Simulation summary

When tetragonal LaZnAl₂Si (No. 107) is calculated with r²SCAN, the a-axis length is 4.256 angstrom, the c is 10.71 angstrom, the ρ_calc is 4.903 g/cm3 and the mean NN distance is 2.641 angstrom.
When Sc3IrPt2 (C2/m) is calculated with r²SCAN, the a-axis length is 7.983 angstrom, the b is 4.614 angstrom, the c is 5.651 angstrom, the ρ_calc is 11.44 g/cm3, the mean NN distance is 2.801 angstrom and the mean interatomic distance between iridium and its 8 nearest neighbouring atoms is 2.820 angstrom.
When tetragonal TiGaSb (No. 129) is calculated with r²SCAN, the a-axis length is 3.772 angstrom, the c is 8.111 angstrom, the ρ_calc is 6.887 g/cm3 and the mean NN distance is 2.746 angstrom.
When trigonal Pb₂SnS₂Te (No. 164) (-1.2% uniaxial strain parallel to [0001]) is calculated with HSE06, the a-axis length is 4.325 angstrom, the c is 10.43 angstrom, the ρ_calc is 7.122 g/cm3, the mean NN distance is 3.004 angstrom, the shortest bond length from Te to its first coordination sphere is 3.203 angstrom and the distance from tellurium to the furthest atom in its first coordination sphere is 3.203 angstrom.
When tetragonal GaAl₄P₂As₃ (No. 119) is calculated with r²SCAN, the a-axis length is 3.954 angstrom, the c is 27.97 angstrom, the ρ_calc is 3.526 g/cm3 and the mean NN distance is 2.416 angstrom.
When orthorhombic Rb₂NbSeBr₃Cl₂ (No. 42) is calculated with r²SCAN, the a-axis length is 10.18 angstrom, the b is 10.47 angstrom, the c is 10.75 angstrom, the ρ_calc is 3.786 g/cm3 and the mean NN distance is 2.750 angstrom.
When Mg2ZnO3 (Cc) (+2.4% biaxial strain in the (001) plane) is calculated with r²SCAN, the a-axis length is 5.715 angstrom, the b is 9.887 angstrom, the c is 5.528 angstrom, the ρ_calc is 3.674 g/cm3, the mean NN distance is 1.981 angstrom and the shortest bond length from Zn to its first coordination sphere is 1.996 angstrom.
We ran r²SCAN on NbO (Pm-3m) and found that its a-axis length is 4.218 angstrom, its ρ_calc is 7.229 g/cm3 and its mean NN distance is 2.109 angstrom. In experiments on it, a = 4.21 Å (X-ray diffraction) and the density is 7.3 g/cm³ (cubic, theoretical density).
When tetragonal Mn₂Al₃ (No. 139) is calculated with PBEsol, the a-axis length is 2.978 angstrom, the c is 14.36 angstrom, the ρ_calc is 4.979 g/cm3, the mean NN distance is 2.489 angstrom and the mean interatomic distance between manganese and its 8 nearest neighbouring atoms is 2.510 angstrom.
We ran r²SCAN on trigonal AlGa₃P₂As₂ (No. 156) (at p = 4 GPa) and found that its a-axis length is 3.863 angstrom, its c is 12.75 angstrom, its ρ_calc is 4.516 g/cm3 and its mean NN distance is 2.360 angstrom.
We ran PBEsol on trigonal magnesium arsenide and found that its a-axis length is 4.262 angstrom, its c is 6.687 angstrom, its ρ_calc is 3.516 g/cm3 and its mean NN distance is 2.666 angstrom. As measured, it has a = 4.264, c = 6.738 Å (La2O3 type). As measured, Mg3As2 (phase not stated) has a density of 3.148 g/cm³ (298 K).
We ran r²SCAN on tetragonal W₂Co (No. 140) and found that its a-axis length is 5.938 angstrom, its c is 4.743 angstrom, its ρ_calc is 16.94 g/cm3 and its mean NN distance is 2.476 angstrom.
We ran r²SCAN on trigonal SrPtTeO₆ (No. 149) (-1.5% isotropic strain within the (0001) plane) and found that its a-axis length is 5.153 angstrom, its c is 5.494 angstrom, its ρ_calc is 6.654 g/cm3, its mean NN distance is 2.008 angstrom, its shortest bond length from O to its first coordination sphere is 1.937 angstrom and its distance from oxygen to the furthest atom in its first coordination sphere is 2.004 angstrom.
We ran r²SCAN on tetragonal CsAuH₃ (No. 139) and found that its a-axis length is 6.429 angstrom, its c is 9.079 angstrom, its ρ_calc is 5.892 g/cm3, its mean NN distance is 1.969 angstrom and its mean interatomic distance between cesium and its 12 nearest neighbouring atoms is 3.274 angstrom.
We ran r²SCAN on Y2Si2O7 (P21/m) and found that its a-axis length is 5.038 angstrom, its b is 8.074 angstrom, its c is 7.342 angstrom, its ρ_calc is 4.064 g/cm3, its mean NN distance is 1.725 angstrom and its conventional-cell β is 108.8 degrees. As measured, Y2Si2O7 (P21/m) has a = 5.036, b = 8.065, c = 7.327 Å (single crystal, single-crystal X-ray diffraction, on the paper's own axes). As measured, Y2Si2O7 (phase not stated) has a density of 4.06 g/cm³.
When orthorhombic ScPdAg (No. 63) is calculated with r²SCAN, the a-axis length is 3.502 angstrom, the b is 13.87 angstrom, the c is 4.326 angstrom, the ρ_calc is 8.197 g/cm3, the mean NN distance is 2.794 angstrom and the shortest bond length from Ag to its first coordination sphere is 2.797 angstrom.
When rhombohedral AgTaCl₆ (No. 148) is calculated with HSE06, the a-axis length is 6.500 angstrom, the c is 17.61 angstrom, the ρ_calc is 3.877 g/cm3, the mean NN distance is 2.410 angstrom, the shortest bond length from Cl to its first coordination sphere is 2.355 angstrom and the distance from chlorine to the furthest atom in its first coordination sphere is 2.355 angstrom.
When rhombohedral GeSn₉ (No. 160) (+3% isotropic strain within the (0001) plane) is calculated with r²SCAN, the a-axis length is 4.725 angstrom, the c is 55.30 angstrom, the ρ_calc is 5.316 g/cm3, the mean NN distance is 2.812 angstrom, the shortest bond length from Ge to its first coordination sphere is 2.671 angstrom and the distance from germanium to the furthest atom in its first coordination sphere is 2.826 angstrom.
When Fr3ScF6 (I4/m) is calculated with r²SCAN, the a-axis length is 6.807 angstrom, the c is 9.994 angstrom, the ρ_calc is 5.938 g/cm3, the mean NN distance is 2.336 angstrom and the mean interatomic distance between francium and its 6 nearest neighbouring atoms is 3.129 angstrom.
When GeSi3 (P-4m2) (at 6 GPa) is calculated with PBEsol, the a-axis length is 3.813 angstrom, the c is 5.380 angstrom, the ρ_calc is 3.330 g/cm3, the mean NN distance is 2.325 angstrom, the shortest bond length from Si to its first coordination sphere is 2.316 angstrom and the distance from silicon to the furthest atom in its first coordination sphere is 2.351 angstrom.
We ran r²SCAN on orthorhombic Pt₂CuGa (No. 69) and found that its a-axis length is 5.660 angstrom, its b is 5.662 angstrom, its c is 6.953 angstrom, its ρ_calc is 15.60 g/cm3, its mean NN distance is 2.651 angstrom and its mean interatomic distance between copper and its 12 nearest neighbouring atoms is 2.711 angstrom.
When tetragonal MgCu₂GeTe₄ (No. 121) (at p = 8 GPa) is calculated with r²SCAN, the a-axis length is 5.940 angstrom, the c is 11.43 angstrom, the ρ_calc is 6.045 g/cm3, the mean NN distance is 2.508 angstrom, the shortest bond length from Ge to its first coordination sphere is 2.547 angstrom and the distance from germanium to the furthest atom in its first coordination sphere is 2.547 angstrom.
When hexagonal Sc₃NiGa₃Si₂ (No. 189) is calculated with r²SCAN, the a-axis length is 6.539 angstrom, the c is 3.937 angstrom, the ρ_calc is 5.227 g/cm3 and the mean NN distance is 2.573 angstrom.
We ran r²SCAN on CuAlS2 (P-4m2) (at 9 GPa) and found that its a-axis length is 3.615 angstrom, its c is 5.150 angstrom, its ρ_calc is 3.815 g/cm3, its mean NN distance is 2.219 angstrom, its shortest bond length from Cu to its first coordination sphere is 2.220 angstrom and its distance from copper to the furthest atom in its first coordination sphere is 2.220 angstrom. Measurements on CuAlS2 (chalcopyrite, I-42d) at ambient pressure find a density of 3.47 g/cm³.